anatase TiO2, starting from the C2/c structure / DFT (LDA) / calculated E_gap: 2.03 eV; vs lab value: band gap = 3.2 eV (anatase)
CoFe2O4 (No. 227), at 10 gigapascals / DFT (LDA) / calculated E_gap: 0.00 eV